At the PBEsol level, a neutral H interstitial in Li5SbO5 [C2/m] (44-atom cell) (remark: doubtful: the moment doesn't fit the electron count, so bands are partly filled on this k-mesh) shows a total spin magnetic moment of the cell of 0.555 μ_B and a maximum spin magnetic moment on a single atom of 0.125 μ_B.
According to PBEsol, Ga incorporated on the Si sublattice (GaSi) (site 3 of 3) in Ti3MoSi3Ge [No. 25] (under -2.4% of biaxial strain in the (001) plane (on the ordered crystal's own axes), 8.33% Ga) has a mean density of states in a window of roughly ±0.4 eV centred on EF of 0.639 states/eV per atom.
At the MACE-MPA-0 (machine-learned potential) level, a neutral N interstitial in TaC [I4/mmm] (under -2% of biaxial strain in the (001) plane, 32-atom cell, from the pure elements) shows a formation enthalpy of 3.30 eV.
At the PBEsol level, Cr substituting for Mn in MnTiO3 [R3c] (1 in 8) shows a total spin magnetic moment of the cell of 1 μ_B and a maximum spin magnetic moment on a single atom of 3.732 μ_B.
According to PBEsol, a (001)-oriented film of CoNiGeSi (about 9 Å thick (on the ordered crystal's own axes)) has a lattice parameter a of 4.498 Å, a unit-cell edge length b of 4.513 Å, a nearest-neighbor distance averaged over all atoms of 2.310 Å and a vertical distance between the top and bottom atoms of 7.929 Å.
At the HSE06 level, a sheet of Al4TeSeS2 shows a computed band gap of 2.28 eV.
At the PBE level, the (001) surface plane of C54-TiSi2 (12.8 Å film) (remark: doubtful: it includes the strain energy of another functional's geometry) shows a γ_surf of 1.92 J m⁻².
At the r2SCAN level, a two-dimensional crystal of AsPTe3 [No. 12] (2 layers) shows a VBM depth below vacuum of 4.58 eV.
According to PBE, the (101) surface plane of Zn-In compound ZnIn2 [No. 140] (4.4 Å film) has a γ_surf of 0.48 J m⁻².
At the HSEsol level, a sheet of WMoTe4 [Cm] (2 layers) (remark: doubtful) shows a VBM depth below vacuum of 5.14 eV.
According to PBE, Ta3Ge4Si2 [No. 21] has a mean density of states in a window of roughly ±0.2 eV centred on EF of 0.372 states/eV per atom.
At the HSE06 level, a (010) film of SrCl2 (about 13 Å thick, with I for the outermost Cl) shows a computed band gap of 4.92 eV.
At the PBE+D3(BJ) level, the (11-20) surface of InGaNAs [R3m] (3.7 Å film) (remark: doubtful: it includes the strain energy of another functional's geometry) shows a γ_surf of 0.20 J m⁻².
At the r2SCAN+rVV10 level, a neutral Al-site vacancy (VAl) in aluminum nitride (AlN) [No. 216] (54-atom cell) shows a total spin magnetic moment of the cell of 3 μ_B and a maximum spin magnetic moment on a single atom of 0.480 μ_B.
According to PBEsol, the (11-20) surface plane of Ti-Cu compound TiCu [No. 187] (8.1 Å film) has a WF of 3.26 eV.
At the LDA level, Pt2GeSi [No. 31] shows a V/N of 15.2 A^3/atom.
According to PBEsol, Sr2MgB2O6 [No. 12] has a computed band gap of 4.43 eV. Measurements on it find an optical gap of 7.21 eV (single crystal, UV cut-off edge in transmission).
According to PBE, the (110) surface plane of zircon-type ScPO4 (4.7 Å film) has a conduction band minimum below the vacuum level of 3.64 eV.
At the PBE level, ZrSiO4 [No. 119] shows a computed minimum direct energy gap of 3.530 eV.
At the PBE level, Sn3SiC4 [No. 215] shows a mass per unit volume of 6.095 g/cc, a nearest-neighbor distance averaged over all atoms of 2.034 Å, a lattice parameter a of 4.902 Å and a mean interatomic distance between carbon and its 4 nearest neighbouring atoms of 2.127 Å.
According to PET-OMat-S (machine-learned potential), Ti incorporated on the Zr sublattice (Ti_Zr) in Zr-V compound ZrV2 [No. 141] (under -1.2% of biaxial strain in the (001) plane, 1 in 8) has an energy of substitution of 0.15 eV.
At the PBE level, a neutral N vacancy (next to 3 Al and 3 Y) in YInAlN3 [P3m1] (24-atom cell, from the pure elements) shows a formation enthalpy of 3.61 eV.
At the PBE level, Sn2GeSeTe2 [No. 156] shows an incompressibility of 32 GPa.
At the PBEsol level, the (11-20) surface plane of HfSiC2 [No. 160] (8.2 Å film) shows a nearest-neighbor distance averaged over all atoms of 1.928 Å, a slab thickness between the outermost nuclei of 6.902 Å and a minimum nearest-neighbour distance of 1.809 Å.
At the optB88-vdW level, a sheet of BiSbTe3 [P2/m] (1 layer) shows an orientationally averaged effective hole mass (harmonic average) of 0.223 m_e.
At the PBEsol level, I incorporated on the Se sublattice (ISe) in a sheet of platinum selenide (PtSe2) (1 in 24) shows a computed largest Eg near the Fermi energy of 1.199 eV and a computed E_gap (HOMO-LUMO) of 0.000 eV.
According to r2SCAN+D3(BJ)-ATM, a neutral Al interstitial (Al_i) in indium aluminum arsenide (In5AlAs6) [No. 8] (36-atom cell, from the pure elements) has a formation enthalpy of 3.28 eV.
According to PBEsol, Pd8GeSi7 [No. 6] has a mean interatomic distance between palladium and its 10 nearest neighbouring atoms of 2.664 Å.
At the MEAM (force field) level, the (101) surface of CrCo2 [I4/mmm] (9.5 Å film) shows a γ_surf of 2.00 J m⁻².
At the rev-vdW-DF2 level, a two-dimensional crystal of alpha-GeSe (1 layer) shows a formation energy of -0.12 eV atom⁻¹.
According to PBEsol, fluorite-type CoSi2 [Fm-3m] has a V/N of 12.6 A^3/atom. Measurements on it find a volume of 12.87 Å³/atom (diffraction).
According to LDA+U, Fe incorporated on the Zn sublattice (FeZn) (site 2 of 2) in magnesium zinc oxide (MgZn4O5) [No. 44] (12.5% Fe) has a total spin magnetic moment of the cell of 4.094 μ_B and a maximum spin magnetic moment on a single atom of 3.683 μ_B.